When rutile manganous fluoride is calculated with optB86b-vdW, the elastic tensor component C<sub>33</sub> is 156 GPa, the elastic tensor component C<sub>44</sub> is 25.9 GPa and the elastic tensor component C<sub>66</sub> is 66.4 GPa. As measured, it has a C33 of 165.3 GPa (295 K, average of earlier room-temperature measurements), a C44 of 31.85 GPa (rutile, single crystal, 300 K, ultrasonic velocity) and a C66 of 72.08 GPa (rutile, single crystal, 300 K, ultrasonic velocity). We ran r2SCAN+rVV10 on Ba2YCu4O8 [Cmmm] and found that its elastic tensor component C<sub>33</sub> is 204 GPa, its elastic tensor component C<sub>44</sub> is 18.9 GPa and its elastic tensor component C<sub>66</sub> is 61.6 GPa. When L12 ZrRh<sub>3</sub> [Pm-3m, No. 221] is calculated with DFT (PBE), the elastic tensor component C<sub>33</sub> is 318 GPa, the elastic tensor component C<sub>44</sub> is 142 GPa and the elastic tensor component C<sub>66</sub> is 142 GPa. When antifluorite Be2B [Fm-3m] is calculated with vdW-DF3-opt2, the elastic tensor component C<sub>33</sub> is 264 GPa, the elastic tensor component C<sub>44</sub> is 137 GPa and the elastic tensor component C<sub>66</sub> is 137 GPa.